Calculated properties

DFT-HSE06 gives TaNb2Au6 (No. 166) (at 8 gigapascals) an average volume per atom of 16.5 A^3/atom.
r2SCAN+SOC predicts that In4B2As3Sb3 (No. 156) has an average volume per atom of 26.7 A^3/atom.
rev-vdW-DF2 gives Cd3HgS4 (P-43m) an average volume per atom of 26.2 A^3/atom.
DFT-PBEsol gives Al2GeSe (No. 122) an average volume per atom of 23.6 A^3/atom.
DFT (LDA) gives Cd3Zn2Se2Te3 (No. 44) ((010) plane strained biaxially by -1%) an average volume per atom of 28.2 A^3/atom.
DFT-r2SCAN gives Sr2TlInBr5Cl (No. 1) an average volume per atom of 38.2 A^3/atom.
In experiments on ZrPtSi (Pnma), the volume is 16.17 Å³/atom (295 K, diffraction). DFT-r2SCAN gives ZrPtSi (No. 62) an average volume per atom of 16.4 A^3/atom.
DFT-PBEsol gives Zn2SiGeN4 (Pc) an average volume per atom of 10.8 A^3/atom.
PET-MAD-S 1.6 (machine-learned potential) predicts that Cs2SrF4 (No. 139) (at 1 gigapascals) has an average volume per atom of 23.4 A^3/atom.
DFT-PBEsol gives Mg3TiIr4 (No. 123) an average volume per atom of 14.5 A^3/atom.
DFT-r2SCAN gives Zn2PBr (No. 115) an average volume per atom of 23.2 A^3/atom.
DFT (LDA) predicts that ZnInGaTe4 (No. 82) has an average volume per atom of 30.0 A^3/atom.
DFT (LDA) gives Ti2MoNi (Cmmm) an average volume per atom of 13.8 A^3/atom.
DFT-r2SCAN gives Ba2LaTaO6 (No. 12) ((001) plane strained biaxially by -3%) an average volume per atom of 15.7 A^3/atom.
vdW-DF3-opt2 predicts that ScPd2Cu (I4/mmm) has an average volume per atom of 15.1 A^3/atom.
DFT-r2SCAN gives TiWNbC3 (No. 156) an average volume per atom of 10.6 A^3/atom.
DFT-r2SCAN gives W2CuAl (No. 47) an average volume per atom of 14.6 A^3/atom.
MACE-MPA-0 (machine-learned potential) predicts that Hf2PdAl3 (No. 166) has an average volume per atom of 17.2 A^3/atom.
DFT-HSE06 predicts that MgZn3S2Se2 (No. 6) has an average volume per atom of 22.2 A^3/atom.
DFT-HSE06 predicts that PdPtNi2GeSi (No. 99) has an average volume per atom of 12.9 A^3/atom.
r2SCAN+rVV10 predicts that Zr3SSe3Te2 (No. 156) has an average volume per atom of 26.9 A^3/atom.
MACE-MPA-0 (machine-learned potential) gives WNi8 (No. 139) an average volume per atom of 11.4 A^3/atom.
Measurements on HfB2 (P6/mmm) find a volume of 9.90 Å³/atom (diffraction). WC predicts that AlB2-type HfB2 (No. 191) has an average volume per atom of 9.8 A^3/atom.
In experiments on La2O3 (Ia-3), the volume is 18.62 Å³/atom (diffraction). PET-OMAD-S+D3(BJ) (machine-learned potential) gives La2O3 (No. 148) an average volume per atom of 18.4 A^3/atom.